Volume: theory against experiment

Eu3TaAs3O (Pnma). Calculations give 25.43 Å³/atom with r2SCAN+rVV10. Measurements give 26.89 Å³/atom (diffraction).

Ba2Bi3 (Immm). Calculations give 39.35 Å³/atom with r²SCAN, 39.74 Å³/atom with PBE, 38.51 Å³/atom with r2SCAN+rVV10, 38.54 Å³/atom with r2SCAN+D3(BJ), 37.55 Å³/atom with PBEsol, 39.69 Å³/atom with MACE-MPA-0 (machine-learned potential), 39.8 Å³/atom with PET-OMat-S (machine-learned potential) and 38.95 Å³/atom with HSE06. Measurements give 38.43 Å³/atom (293 K, diffraction).

chalcopyrite ZnGeP2. Calculations give 20.13 Å³/atom with HSE12s, 19.78 Å³/atom with WC, 20.11 Å³/atom with HSE06, 19.69 Å³/atom with PBEsol, 20.07 Å³/atom with PBE0, 19.9 Å³/atom with r²SCAN, 20.5 Å³/atom with PBE and 19.18 Å³/atom with LDA. Experiment gives 20.05 Å³/atom (diffraction).

TbRu2Si2 (I4/mmm). Calculations give 16.81 Å³/atom with PBE and 16.57 Å³/atom with r²SCAN. In the lab it is 16.53 Å³/atom (diffraction) and 16.22 Å³/atom (diffraction).

C6H8N2S4 (P21/c). Calculations give 11.45 Å³/atom with r2SCAN+rVV10. Experiment gives 12.12 Å³/atom (293 K, diffraction).

NpRu2 (Fd-3m). Calculations give 16.31 Å³/atom with SOGGA11, 17.38 Å³/atom with PBE, 17.32 Å³/atom with PET-OMat-S (machine-learned potential), 17.64 Å³/atom with r²SCAN and 16.55 Å³/atom with PBEsol. In the lab it is 17.20 Å³/atom (diffraction).

Ba(IO3)2·H2O (C2/c). Calculations give 13.57 Å³/atom with LDA, 14.56 Å³/atom with PBEsol, 14.69 Å³/atom with optB86b-vdW, 16.45 Å³/atom with BEEF-vdW, 15.91 Å³/atom with PBE, 15.4 Å³/atom with HSE06, 14.78 Å³/atom with rev-vdW-DF2 and 14.58 Å³/atom with vdW-DF3-opt2. Experiment gives 14.91 Å³/atom (diffraction).

Bi3O2S3 (I4/mmm). Calculations give 19.78 Å³/atom with HSE06+D3(BJ), 19.59 Å³/atom with PET-OMAD-S+D3(BJ) (machine-learned potential), 20.59 Å³/atom with r2SCAN+D3(BJ)-ATM, 20.88 Å³/atom with r²SCAN, 20.06 Å³/atom with LDA, 20.07 Å³/atom with HSEsol, 20.51 Å³/atom with r2SCAN+D3(BJ) and 20.4 Å³/atom with HSE06+D3. Measurements give 20.31 Å³/atom (diffraction).

C10H8O2 (P21). Calculations give 9.01 Å³/atom with r2SCAN+rVV10. Experiment gives 9.70 Å³/atom (200 K, diffraction).

C10H6S2 (P-1). Calculations give 11.1 Å³/atom with r2SCAN+D3(BJ), 11.25 Å³/atom with r2SCAN+D3(BJ)-ATM, 10.51 Å³/atom with PET-OMAD-S+D3(BJ) (machine-learned potential), 11.65 Å³/atom with HSE06+D3, 11.11 Å³/atom with rVV10 and 11.36 Å³/atom with PET-OMat-S+D3(BJ) (machine-learned potential). Experiment gives 11.80 Å³/atom (298 K, diffraction).

CeCuSn (P63/mmc). Calculations give 23.3 Å³/atom with SevenNet-0 (machine-learned potential), 24.44 Å³/atom with r²SCAN and 22.27 Å³/atom with PBEsol. In the lab it is 23.84 Å³/atom (diffraction).

C2H8N6NiS2 (P21/c). Calculations give 9.961 Å³/atom with rVV10 and 9.713 Å³/atom with r2SCAN+rVV10. In the lab it is 10.35 Å³/atom (293 K, diffraction).